Simulation summary

formula	space group	theory	formation enthalpy [eV atom⁻¹]	measured
CuNb3O8	P2_1/c	PBE+D3	-2.33	-
RuO2	Pa-3	r2SCAN meta-GGA	-1.13	RuO2 (P42/mnm): formation enthalpy -313.5 kJ/mol, or -1.083 eV/atom (298.15 K, solid-electrolyte emf with measured heat capacities)
orthorhombic Ag2SO4	Fddd	r2SCANh	-1.02	formation enthalpy -170.8 kcal/mol (298 K)
NaIn(TeO3)2	Pbca	B3LYP	-1.36	-
Li2EuGeS4	I-42m	BLYP	-1.30	-
CaCu5-type LaNi5	-	optB86b-vdW	-0.29	formation enthalpy -159 kJ/mol (298 K, aluminium solution calorimetry)
Zn3As2	P4_2/nmc	OFR2	-0.17	formation enthalpy -136 kJ/mol
MgBr2	P-3m1	r2SCAN meta-GGA	-1.72	formation enthalpy -524.26 kJ/mol, or -1.8112 eV/atom (hexagonal, 298.15 K)